DFT results

HSE12 gives Hf3CuC [Cmcm] a DOS within ~0.2 eV of EF of 0.274 states/eV per atom. vdW-DF3-opt2 gives the cobalt aluminum germanide CoAlGe [P4/nmm, tetragonal] a DOS within ~0.4 eV of EF of 0.634 states/eV per atom. PET-OMat-S (machine-learned potential) predicts that the (11-20) face of ytterbium aluminum silicide YbAl2Si2 [P-3m1, trigonal] (8.3 Å film) has a specific surface energy of 1.01 J m-2. HSEsol gives a neutral Ni-on-As antisite in Zr2NiAsP [P63/mmc] (30-atom cell) a DOS within ~0.4 eV of EF of 0.330 states/eV per atom. vdW-DF3-opt1 predicts that Ta substituting for Pd in pyrite-type PdN2 (1 in 16) (remark: doubtful: it includes the strain energy of another functional's geometry) has a substitution energy of -0.93 eV. hybrid DFT (HSE06) predicts that a LaRhPF(101) slab [P4/nmm, tetragonal] (10.7 Å film) has a DOS within ~0.2 eV of EF of 0.180 states/eV per atom. Measurements on undoped Al4C3 (R-3m) find a band gap of 2.3 eV (single crystal, optical absorption). hybrid DFT (HSE06) gives S substituting for C (6-fold site) in rhombohedral Al4C3 (1 in 21) a calculated width of the largest electronic gap close to EF of 1.667 eV and a calculated HOMO-LUMO gap of 0.000 eV. mBJ predicts that CuIn2AsTe2 [F222] has a calculated VBM–CBM gap of 0.38 eV. DFT (r2SCAN) predicts that a neutral vacancy on the Cd sublattice in intermetallic K2CdSn [Cmcm, orthorhombic] (32-atom cell, from the pure elements) has an energy of formation of 1.44 eV. AM05 gives the barium scandium copper telluride BaScCuTe3 [P21/m, monoclinic] (remark: doubtful: it includes the strain energy of another functional's geometry) an E_form of -1.16 eV/atom. DFT (PBEsol) gives the (101) surface of Ta5Ga3 [I4/mcm] (11.3 Å film) a specific surface energy of 2.47 J m-2. In the lab, RuSn2 (I4/mcm) shows a = 6.389, c = 5.693 Å (diffraction). DFT (r2SCAN) predicts that intermetallic RuSn2 [I4/mcm, tetragonal] has a cell parameter a of 6.379 Å and a c lattice constant of 5.774 Å. DFT (PBEsol) gives a neutral vacancy on the Hf sublattice (site 3 of 3) in hafnium titanium carbide Hf5TiC6 [P4/mmm, tetragonal] (48-atom cell) a DOS within ~0.4 eV of EF of 0.211 states/eV per atom. In experiments on undoped ScVO4 (I41/amd), the optical gap is 3.49 eV (77 K, lowest band of the luminescence excitation spectrum). DSH predicts that Pb substituting for Sc in zircon ScVO4 (12.5% Pb) has a calculated width of the largest electronic gap close to EF of 1.834 eV, a calculated HOMO-LUMO gap of 1.810 eV, a total spin magnetic moment of the cell of 1 μB and a largest single-site spin moment (m_max) of 0.270 μB. DFT (PBEsol) gives Cd substituting for Cu in LiLa2CuO2S2 [P-4m2] (1 in 4) a substitution energy of 1.58 eV. optB88-vdW predicts that a sheet of TaW4S8Se2 [Cm] (1 layer) has a workfunction of 5.76 eV. r2SCAN+D3(BJ) predicts that a neutral Cu interstitial in VB2F8 [C2/m] (33-atom cell, from the pure elements) has an energy of formation of 3.76 eV. DFT (LDA) predicts that Ge substituting for Si in MgCu2SiSe4 [Pmn21, orthorhombic] (1 in 4) has a calculated width of the largest electronic gap close to EF of 0.594 eV and a calculated HOMO-LUMO gap of 0.594 eV. optB88-vdW gives Cd2ZnSeTe2 [I-4m2, tetragonal] a V/N of 32.2 Å³/atom. DFT (PBEsol) gives Cu2C3S3 [P-1, triclinic] an E_form of 0.03 eV/atom. DFT (LDA) predicts that In3B2PAs4 [Imm2, orthorhombic] (remark: doubtful: it includes the strain energy of another functional's geometry) has an E_form of 0.12 eV/atom. hybrid DFT (HSE06) gives a neutral Se-on-Sn antisite defect in SnGeSe4 [Pc, monoclinic] (36-atom cell) a mean outward displacement of first-shell atoms from the defect site of -0.095 Å and a maximum atomic displacement in the host lattice of 0.538 Å. hybrid DFT (HSE06) predicts that the indium tin antimonide InSnSb [R3m, rhombohedral] has a DOS within ~0.4 eV of EF of 0.363 states/eV per atom. DFT (r2SCAN) predicts that an intermetallic TaNb6Co6(10-11) slab [R-3m, rhombohedral] (12.6 Å film) has a specific surface energy of 3.00 J m-2.